First-principles data

| Formula | Space group | System | Functional | Remark | Result | experimental value |
|---|---|---|---|---|---|---|
| rhombohedral BF₂KO₃Zn₂ | R32 | - | r²SCAN | - | density 3.81 g/cm³; energy above competing phases 62 meV/atom; cohesive energy 4.59 eV/atom | - |
| 1T-hafnium(IV) selenide | - | temperature: 300 | HSE06+D3 | - | lattice thermal conductivity in its best direction at 300 K by the Boltzmann equation in HSE06 12.34 W/(m K); mean lattice thermal conductivity with one isotope of each element at 300 K by the Boltzmann equation in HSE06 9.41 W/(m K); share of the heat-carrying phonons' scattering that is by four-phonon collisions at 300 K by the Boltzmann equation in HSE06 5.3 %; free path beyond which half of the heat is carried at 300 K by the Boltzmann equation in HSE06 65.7 nm; lattice thermal conductivity along a at 300 K by the Boltzmann equation in HSE06 12.34 W/(m K); lattice thermal conductivity along b at 300 K by the Boltzmann equation in HSE06 12.34 W/(m K) | - |
| tetragonal cadmium diphosphide | - | - | r2SCAN, at 300 K with vibrations | - | volume at 300 K with vibrations by r2SCAN 23.57 Å³ per atom | volume 23.04 Å³/atom (diffraction) |
| orthorhombic dipotassium oxalate (K₂C₂O₄) | Pbam | - | r2SCAN-L | - | mean shielding of ¹³C 9 ppm; spread of ¹³C's shielding between its sites 0 ppm | - |
| orthorhombic PtSnSr | Pnma | - | r2SCAN+rVV10, harmonic | - | lowest phonon among the waves that double the cell (negative if imaginary) by r2SCAN 34 cm⁻¹; highest phonon at Γ without the LO shift by r2SCAN 172 cm⁻¹; lowest optical phonon at Γ (negative if imaginary) by r2SCAN 46 cm⁻¹; mean phonon frequency by r2SCAN 108 cm⁻¹; zero-point energy by r2SCAN 20.2 meV per atom; ratio of the lowest phonon gap's upper edge to its lower by r2SCAN with dispersion forces (1 if there is no gap) 1 | - |
| TiTeS | P21/m | - | r2SCAN+D4 | - | shear modulus 16 GPa; Young's modulus 40 GPa | - |
| triclinic Li₃Ni₅O₁₀ | P1 | - | Boltzmann equation in the hybrid HSE06 | without scattering by spins, k-mesh untested | ratio of the best direction's lattice thermal conductivity to the worst's at 300 K by the Boltzmann equation in HSE06 5.47; lattice thermal conductivity in its worst direction at 300 K by the Boltzmann equation in HSE06 2.44 W/(m K); mean lattice thermal conductivity in HSE06 at 300 K 9.3 W/(m K) | - |
| O3-NaO₂Ti | - | - | r2SCAN+DMFT at 600 K | with mostly assumed scattering | paramagnet's electronic thermal conductivity at 600 K by DMFT 11.6 W/(m K) | - |
| rhombohedral rubidium hexahydroxostannate(IV) (Rb₂Sn(OH)₆) | R3̄ | - | r2SCAN+rVV10 | - | calculated band gap 4.50 eV | - |
| InGa2AlO6 | C2/c | - | r²SCAN | - | lattice thermal conductivity along a at 300 K by the Boltzmann equation in r2SCAN 10.39 W/(m K); lattice thermal conductivity along b at 300 K by the Boltzmann equation in r2SCAN 12.34 W/(m K); lattice thermal conductivity along c at 300 K by the Boltzmann equation in r2SCAN 16.61 W/(m K); free path beyond which half of the heat is carried at 300 K by the Boltzmann equation in r2SCAN 117.9 nm; mean lattice thermal conductivity with one isotope of each element at 300 K by the Boltzmann equation in r2SCAN 13.24 W/(m K); share of the heat-carrying phonons' scattering that is by four-phonon collisions at 300 K by the Boltzmann equation in r2SCAN 3.6 % | - |
| rhombohedral Bi2Se3 | R-3m | - | Boltzmann equation in r2SCAN+D4 | - | share of the lattice thermal conductivity that is tunnelling between modes at 300 K by the Boltzmann equation in r2SCAN 8.00 %; mean lattice thermal conductivity at 300 K by the Boltzmann equation in r2SCAN 1.98 W/(m K); mean width of the phonons, as a share of their frequency, in r2SCAN with dispersion forces at 300 K 3.9 %; lattice thermal conductivity in its worst direction at 300 K by the Boltzmann equation in r2SCAN 0.71 W/(m K); ratio of the lattice thermal conductivity in r2SCAN with dispersion forces at 300 K in the best direction to that in the worst 3.7 | thermal conductivity 2.4 W/(m K) (tetradymite, 300 K) |
| monoclinic AlInTe₃ | Cc | - | HSE06 | - | calculated band gap 1.60 eV | - |
| trigonal LiSn₂Te₃ | P3̄m1 | (101̄2)-oriented surface | r2SCAN+rVV10 | - | work function 4.74 eV | - |
| tetragonal N₅Sc₄Ti | I4/mmm | - | r²SCAN | - | density 4.52 g/cm³; energy above competing phases 15 meV/atom; cohesive energy 6.59 eV/atom; states at Fermi level 0.15 per eV per atom | - |
| trigonal GaO₃Si | P3̄1m | - | HSE06 | - | energy of formation -2.17 eV per atom | - |
| monoclinic HfLi₂MgS₄ | C2/m | - | HSE06 | - | calculated band gap 2.21 eV | - |
| tetragonal Ag₂BeSiTe₄ | I4̄ | temperature: 300 | Boltzmann equation in PET-OMat, on a structure that the potential relaxed and DFT didn't | - | share of the lattice thermal conductivity that is tunnelling between modes at 300 K by the Boltzmann equation in a learned potential 6.39 %; share of the heat-carrying phonons' scattering that is by four-phonon collisions at 300 K by the Boltzmann equation in a learned potential 19.1 %; free path beyond which half of the heat is carried at 300 K by the Boltzmann equation in a learned potential 47.2 nm; lattice thermal conductivity along a at 300 K by the Boltzmann equation in a learned potential 1.46 W/(m K); lattice thermal conductivity along b at 300 K by the Boltzmann equation in a learned potential 1.46 W/(m K); lattice thermal conductivity along c at 300 K by the Boltzmann equation in a learned potential 1.33 W/(m K) | - |
| DyGaO3 | Pnma | - | a model fitted to full electron-phonon transport (PBEsol, on bands fitted to HSE06's) | - | best power factor with electrons, as a mean over directions, by a model fitted to full matrix elements 3.4 μW/(cm K²) | - |
| tetragonal Pd₃Zn₅ | P4/mmm | - | r2SCAN, from the optical spectrum | - | plasma energy of the free electrons 6.57 eV | - |
| tetragonal O₁₂Ra₄Ti₃Zr | I4mm | - | HSE06 | - | energy of formation -3.15 eV per atom | - |
| delafossite silver indium oxide | R3̄m | - | r²SCAN | - | shear modulus 32 GPa; Young's modulus 88 GPa | - |
| MgCd2Te3 | Cc | - | HSE06 | - | energy of formation -0.74 eV per atom | - |
| chalcopyrite As₂BeGe | - | - | an optimally tuned hybrid (PBE-based) | - | tuned share of exact exchange at short range 25.4 %; spread of the Wannier function that it's tuned on 3.20 Å² | - |
| cubic Ca₃MgO | Pm3̄m | - | r²SCAN | - | volume 24.4 Å³ per atom | - |